DFT results

| crystal | symmetry | case | method | remark | result | measured |
|---|---|---|---|---|---|---|
| boron subarsenide | Cmcm, orthorhombic | - | HSE06 | - | theoretical minimum direct band gap 3.74 eV | B6As (R-3m): smallest direct gap 3.46 eV (film, room-temperature spectroscopic ellipsometry) |
| MnFe3Rh4O12 | P-6m2, hexagonal | - | r²SCAN+U | - | net magnetization after relaxing the spin orientations 0.00 T; net moment per magnetic atom from an unconstrained noncollinear calculation 0.00 μB | - |
| Fe2ScSbS5 | C2/m, monoclinic | - | r²SCAN+rVV10 | - | theoretical band gap 0.19 eV | - |
| TiMoMn2Si2 | Pmc2_1, orthorhombic | - | r²SCAN | - | ρ 6.38 g/cc; energy relative to competing phases -11 meV/atom; cohesive energy of the solid 4.87 eV atom⁻¹; DOS at the Fermi level 0.41 per eV per atom | - |
| Li3Nb2O6 | R32, rhombohedral | - | r²SCAN | - | bulk modulus K 156 GPa | - |
| Ti2CuSn | P6_3/mmc, hexagonal | - | r²SCAN | - | cell volume per atom 17.1 Å3/atom | - |
| BaCu3O4 | P4/mmm | - | r²SCAN | the magnetic order is undecided | largest local moment 0.57 μB; saturation magnetic polarisation Js 0.00 T; magnetic energy difference ΔE = E_other − EFM (lowest-energy other order) -32 meV per magnetic atom | - |
| AgFeO(SeO3) | P21/c | - | r²SCAN+U+rVV10 | - | net spin moment 0.00 μB per atom | - |
| In7Te | Fm-3m | - | r²SCAN | - | net spin moment 0.00 μB per atom | - |
| spinel CdCr2O4 | Fd-3m | - | the calculation of magnetocrystalline anisotropy (cubic symmetry alone, to second order) | - | self-consistent r2SCAN magnetocrystalline anisotropy constant K 0.00 MJ/m³; self-consistent r2SCAN magnetic anisotropy energy per magnetic atom 0.000 meV; magnetic anisotropy field μ₀H_K calculated self-consistently with r²SCAN 0.0 T; upper bound on (BH)_max from self-consistent r2SCAN 0 kJ/m³; magnetic hardness parameter κ (self-consistent r2SCAN) 0.00 | - |
| MnRhAl2 | I4/mmm, tetragonal | double counting: fixed, bands: r2scan, kelvin: 600 | r²SCAN+DMFT at 600 K with a fixed double counting, paramagnetic | - | Eg (DMFT, paramagnetic) 0.0 eV; largest long-lived local moment of the paramagnet along a single axis from dynamical mean-field theory 1.70 μB; largest equal-time local moment along one axis in DMFT 2.31 μB | - |
| Ag4ZnS3 | P1, triclinic | - | r²SCAN+rVV10 | - | enthalpy of formation -0.27 eV atom⁻¹ | - |